DFT results

Compound & Space group & System & Functional & Remark & Result & experiment \\
\hline
Zn6SeTe5 & No. 156 & -2% uniaxial strain along [1-100] & PET-OMAD-S+D3(BJ) (machine-learned potential) & - & strain energy E_s 2.166 meV per atom; uniaxial stress (+ tensile, − compressive) -1.309 GPa & - \\
TiRu2Al & No. 123 & +2% uniaxial strain along [001] & DFT (PBE) & - & cell volume per atom 14.3 Å³/atom & - \\
FeCoNi2 & Pmm2 & +2.4% biaxial strain in the (010) plane, other dimensions held & DFT (PBEsol) & - & net magnetization 1.40 μB/atom & - \\
BaGaBO3F2 & No. 190 & - & DFT (r2SCAN) & - & E_f -3.06 eV atom⁻¹ & - \\
fcc cobalt metal & - & -1.2% biaxial strain in the (001) plane & PET-OMat-S (machine-learned potential) & - & cell volume per atom 10.7 Å³/atom & unstrained Co (Fm-3m): volume = 11.17 Å³/atom (diffraction) \\
Pd2Ni2GeSi3 & No. 6 & -3.6% biaxial strain in the (010) plane, other dimensions held & DFT (PBE) & - & electronic density of states near the Fermi level (within about 0.2 eV) 0.250 states/eV per atom; average in-plane normal stress (+ tensile, − compressive) -13.47 GPa & - \\
Li4SrSe2I2 & No. 123 & - & DFT (PBEsol) & without LO-TO splitting & highest-frequency Γ mode without LO–TO splitting 412 cm-1 & - \\
zinc blende aluminium nitride & - & - & hybrid DFT (HSE06) & - & calculated minimum direct band gap 5.345 eV & AlN (F-43m): smallest direct gap = 5.93 eV (film, spectroscopic ellipsometry) \\
RuAg & R-3m & - & DFT (PBEsol) & - & net magnetization 0.00 μB/atom & - \\
YFe3 & No. 166 & -2% biaxial strain in the (0001) plane & DFT (PBEsol) & - & a-axis length 4.882 Å; cell length c 24.18 Å; theoretical density 7.679 g/cm³; avg. NN distance r_NN 2.516 Å; minimum first-shell distance around Y 2.819 Å; longest Y bond length in the first coordination shell 3.430 Å & unstrained YFe3 (PuNi3 type, R-3m): a = 5.133, c = 24.6 Å \\
YAgSTe & No. 25 & - & DFT (LDA) & - & cell volume per atom 23.8 Å³/atom & - \\
perovskite-type LaRh3B & - & +2.25% uniaxial strain along [001] & WC & without LO-TO splitting & highest-frequency Γ mode without LO–TO splitting 509 cm-1 & - \\
Sn3S4Se2 & No. 156 & +1.2% biaxial strain in the (0001) plane & PBE+D3(BJ) & - & cell volume per atom 23.7 Å³/atom & - \\
WPt & No. 51 & - & DFT (LDA) & - & electronic density of states near the Fermi level (within about 0.2 eV) 0.648 states/eV per atom; mean Fermi velocity ⟨v_F⟩ 4.018 10⁵ m/s & - \\
PbHgSSe & No. 156 & - & MACE-MPA-0 (machine-learned potential) & - & E_f -0.24 eV atom⁻¹ & - \\
CsKH6SnO6 & No. 146 & +3% biaxial strain in the (0001) plane, other dimensions held & HSE06@PBE & - & calculated band-gap energy 5.34 eV & - \\
MnFePt2 & No. 47 & - & DFT (r2SCAN) & doubtful: it includes the strain energy of another functional's geometry & E_f -0.54 eV atom⁻¹ & - \\
PtAuNi2Si2 & P3m1 & -1% biaxial strain in the (0001) plane & DFT (LDA) & - & a-axis length 3.797 Å; cell length c 6.438 Å; theoretical density 11.69 g/cm³; avg. NN distance r_NN 2.300 Å; minimum first-shell distance around Ni 2.176 Å; longest Ni bond length in the first coordination shell 2.904 Å & - \\
SiSn & No. 51 & - & GFN1-xTB (tight binding) & - & cell volume per atom 26.9 Å³/atom & - \\
GeSi2 & I-4m2 & -1% biaxial strain in the (001) plane & Tersoff (force field) & without LO-TO splitting & highest-frequency Γ mode without LO–TO splitting 522 cm-1 & - \\
Mn3Co2NiGe6 & No. 65 & - & DFT (LDA) & - & electronic density of states near the Fermi level (within about 0.4 eV) 0.735 states/eV per atom; DOS spin polarization near E_F 22.24 %; highest spin moment of any atom 1.446 Bohr magnetons & - \\
CuGa5Se8 & No. 111 & on the lattice of CuIn5Se8 & DFT (PBEsol) & doubtful: the gap is so narrow that the bands may be crossed or inverted & calculated band-gap energy 0.08 eV & - \\
TiMn2 & No. 194 & +2.4% biaxial strain in the (0001) plane & DFT (r2SCAN) & - & electronic density of states near the Fermi level (within about 0.4 eV) 0.655 states/eV per atom; DOS spin polarization near E_F -26.54 %; highest spin moment of any atom 3.473 Bohr magnetons; strain energy E_s 14.90 meV per atom; average in-plane normal stress (+ tensile, − compressive) 4.826 GPa & - \\
CoPt2Ni2Si4 & No. 156 & - & rSCAN & - & electronic density of states near the Fermi level (within about 0.2 eV) 0.457 states/eV per atom & - \\